Simulation summary

With PET-OMat-S+D3(BJ) (machine-learned potential), we obtain for a neutral S-on-Se antisite defect in ordered GaSe$_{0.5}$S$_{0.5}$ in P$\bar{6}$m2 (32-atom supercell, referenced to the pure elements) a formation enthalpy of -0.4 eV.
With r2SCAN+rVV10, we obtain for Se substituting for As in WMoP3As in Cm (25% Se) a density of states within about 0.4 eV of the Fermi energy of 0.362 states/eV per atom.
Calculations on a neutral Se vacancy in SnSSe in P63mc (under +1.6% of biaxial strain in the (0001) plane (on the ordered crystal's own axes), 24-atom cell, from the pure elements) with LDA (remark: doubtful: it includes the strain energy of another functional's geometry) yield a formation enthalpy of 1.3 eV.
With LDA, we obtain for the MnGaSn(100) surface in P4/nmm (10.1 Å thick film) a magnetic moment of 0.8 μB/atom.
Calculations on Fe substituting for Bi (site 3 of 4) in Bi2Se in P-3m1 (4.17% Fe) with rev-vdW-DF2 yield an a-axis length of 4.233 Å, a cell parameter along the c axis of 23.50 Å, an average of the 6 shortest interatomic distances from the doping site of 2.854 Å and a ΔV/V (per-atom volumes) of -2.322 %.
Calculations on the NiFe(11$\bar{2}$0) surface in P$\bar{6}$m2 (6.2 Å thick film) with PBEsol yield a magnetic moment of 1.7 μB/atom.
With PBEsol, we obtain for the Co$_{2}$ZrSi$_{2}$(100) surface in I4/mmm (3.7 Å thick film) an E$_{surf}$ of 2.7 J/m^2.
With MACE-MPA-0 (machine-learned potential), we obtain for the CaMgO$_{4}$(001) surface in P2$_{1}$/c (7.7 Å thick film) an E$_{surf}$ of 0.6 J/m^2.
Calculations on the VW$_{3}$Si$_{8}$(010) surface in Immm (11.8 Å thick film) with SevenNet-0 (machine-learned potential) yield an E$_{surf}$ of 1.1 J/m^2.
With HSE06@PBE, we obtain for GaAl2N3 in Cmc21 a theoretical electronic band gap of 4.8 eV. Experimentally, GaAl2N3 (alloy, P63mc) has a band gap of 4.87 eV (film, optical transmittance and reflectance).
Calculations on an atomically thin sheet of Sn$_{2}$GeSe$_{6}$ in C2/m (2-layer slab) with HSE06+D3(BJ) yield an ionization potential of 6.3 eV.
With EAM (force field), we obtain for copper dialuminide (CuAl$_{2}$) in Cmmm a volume per atom of 13 Å3/atom. Measurements on CuAl2 (I4/mcm) find a volume of 14.96 Å³/atom (diffraction).
Calculations on ordered Hf$_{0.5}$Zr$_{0.5}$O$_{2}$ in P$\bar{4}$m2 with rev-vdW-DF2 yield a theoretical maximum bandgap in the neighbourhood of the Fermi energy of 4.275 eV and a theoretical HOMO-LUMO gap of 4.275 eV.
Calculations on the anatase titanium dioxide(110) surface (6.7 Å thick film) with LAK yield an ionization potential of 6.9 eV. Experiment gives TiO2 (anatase, I41/amd) an ionisation energy of 7.3 eV (valence band maximum relative to vacuum).
Calculations on the NiAs-type chromium antimonide(10$\bar{1}$0) surface in P6$_{3}$/mmc (6.7 Å thick film) with LDA yield a work function Φ of 4.9 eV.
Calculations on the (0001) surface of D019 WCo3 in P63/mmc (8.2 Å film) with PBE yield a magnetic moment of 0.3 μB/atom.
Calculations on the (001) surface of rock-salt LaP in Fm-3m (12.1 Å film) with PBE (remark: doubtful) yield a density of states within about 0.2 eV of the Fermi energy of 0.045 states/eV per atom.
With EAM (force field), we obtain for the (10-10) surface of TaAl in R-3m (6.8 Å film) an E$_{surf}$ of 1.4 J/m^2.
With PBEsol, we obtain for Zr$_{3}$Si$_{3}$N$_{8}$ in R3 a volume per atom of 12 Å3/atom.
With PBE, we obtain for SrCa3 in Pm-3m (remark: doubtful: differences from other cells or methods may come from unequal k-meshes, smearings or other settings) a Voigt–Reuss–Hill shear modulus of 6.69 GPa, a VRH-averaged elastic modulus E of 17.56 GPa, a polycrystalline Poisson's ratio ν (Hill average) of 0.313, a polycrystalline P-wave velocity of 3.586 km/s, a speed of sound (shear waves, polycrystal) of 1.871 km/s and an elastic Debye temperature θ$_{D}$ of 175.0 K.
Calculations on Cl substituting for S in Al2CS in R3m (1 in 7) with PBE yield a theoretical maximum bandgap in the neighbourhood of the Fermi energy of 0.829 eV and a theoretical HOMO-LUMO gap of 0.000 eV.
With HSE06, we obtain for the Al$_{2}$NP(11$\bar{2}$0) surface in P3m1 (6.9 Å thick film) a theoretical electronic band gap of 2.4 eV.
With HSE06@PBE, we obtain for the (11-20) surface of InAl2As3 in P3m1 (6.2 Å film) an electron affinity (EA) of 4.7 eV.
Calculations on Mg$_{3}$PbO$_{4}$ in I4mm with PBE+D3(BJ) yield a volume per atom of 16 Å3/atom.
With MACE-MPA-0 (machine-learned potential), we obtain for wurtzite H$_{4}$NF a volume per atom of 10 Å3/atom. Experiment gives H4NF (P63mc) a volume of 10.17 Å³/atom (diffraction).
With PBEsol, we obtain for the neutral Si vacancy in 2H-silicon carbide in P6$_{3}$mc (cell size N$_{atoms}$ = 36) (remark: doubtful) a cell spin magnetic moment of 0.222 μ_B and a highest spin magnetic moment among all atomic sites of 0.141 μ_B.
With MACE-MPA-0 (machine-learned potential), we obtain for Ba$_{3}$ZrSn$_{2}$O$_{9}$ in P$\bar{3}$m1 a volume per atom of 15 Å3/atom.
With WC, we obtain for the (100) surface of LiSiNO in Pca21 (7.8 Å film) a theoretical smallest direct gap of 3.593 eV.
Calculations on BiSbSe$_{2}$Te in R3m with WC (remark: doubtful: the gap is so narrow that the bands may be inverted) yield a m$_{e}$* of 0.11 m₀.
With PBEsol, we obtain for a N-on-C substitution (site 2 of 3) in TaTi$_{4}$C$_{5}$ in R$\bar{3}$m (20% N substitution) a density of states within about 0.4 eV of the Fermi energy of 0.281 states/eV per atom.
With PBE, we obtain for an O-on-N substitution (site 3 of 6) in HfZr$_{4}$TiN$_{6}$ in Cm (1 out of 18) a density of states within about 0.4 eV of the Fermi energy of 0.312 states/eV per atom.
Calculations on the ordered Ga$_{0.5}$Al$_{0.5}$P(11$\bar{2}$0) surface in P3m1 (3.8 Å thick film) with PBE+D3(BJ) yield an electron affinity (EA) of 3.6 eV.